DFT results

Crystal & Symmetry & System & observed & Theory & Result \\
\hline
BiTaO$_{2}$Se$_{2}$ & Cmmm, no. 65 & - & - & MACE-MPA-0 (machine-learned potential) & cell volume per atom 20 A^3/atom \\
InGaZnO4 & R3m & -4.5% uniaxial strain along [0001], other dimensions held & - & PBEsol & mean nearest-neighbour distance 1.946 Å; shortest O–neighbor distance in the first coordination shell 1.890 Å; maximum distance from O to its first-shell neighbors 2.172 Å \\
CoNiF$_{4}$ & Cmmm, no. 65 & - & - & PBEsol & maximum site-projected spin moment 2.547 μ_B \\
ScN & Fm$\bar{3}$m, no. 225 & fixed TiN cell & - & PBEsol & mean density of states in a window of roughly ±0.2 eV centred on E$_{F}$ 0.048 states/eV per atom \\
SbSI & Pnma, no. 62 & shear strain of +1.5% between the [010] and [100] directions & - & PET-OMAD-S+D3(BJ) (machine-learned potential) & energy relative to the unstrained structure 0.364 meV atom⁻¹; stress in shear 0.306 GPa \\
Cs2AgBiI6 & P4/mmm & - & - & PET-OMAD-S (machine-learned potential) & second-order elastic constant C$_{44}$ 6.20 GPa; polycrystalline Poisson's ratio ν (Hill average) 0.299; polycrystalline longitudinal elastic wave velocity v$_{l}$ 2.425 km/s; shear sound speed (polycrystalline) 1.298 km/s; Debye temperature derived from elastic moduli 122.5 K \\
Na2V3S6Te & P-62m & - & - & PET-MAD-S 1.6 (machine-learned potential) & compression modulus 65 GPa \\
RuPt & P$\bar{6}$m2, no. 187 & under 2 GPa & - & AM05 & mean density of states in a window of roughly ±0.2 eV centred on E$_{F}$ 1.338 states/eV per atom; average Fermi velocity 3.704 10⁵ m/s \\
ordered MnS$_{0.5}$Se$_{0.5}$ & C222, no. 21 & shear strain of +3.38% between the [001] and [100] directions & - & HSE06 & total magnetic moment per atom 0.0 μB/atom \\
Y$_{3}$CrO$_{6}$ & Cmc2$_{1}$, no. 36 & - & - & PBE+U & total magnetic moment per atom 0.3 μB/atom \\
2H-WSe$_{2}$ & - & under biaxial strain of +2.4% in the (0001) plane & unstrained WSe2 (P63/mmc): volume 20.26 Å³/atom (diffraction) & GFN1-xTB (tight binding) & cell volume per atom 20 A^3/atom \\
ordered AlTe$_{0.5}$Se$_{0.5}$ & R3m, no. 160 & - & - & PET-OMAD-S+D3(BJ) (machine-learned potential) & polycrystalline shear modulus in the Voigt-Reuss-Hill approximation 18.65 GPa; isotropic Young's modulus in the Voigt–Reuss–Hill (VRH) scheme 47.37 GPa; second-order elastic constant C$_{11}$ 82.41 GPa; second-order elastic constant C$_{12}$ 23.82 GPa; second-order elastic constant C$_{13}$ 13.43 GPa; second-order elastic constant C$_{33}$ 52.76 GPa \\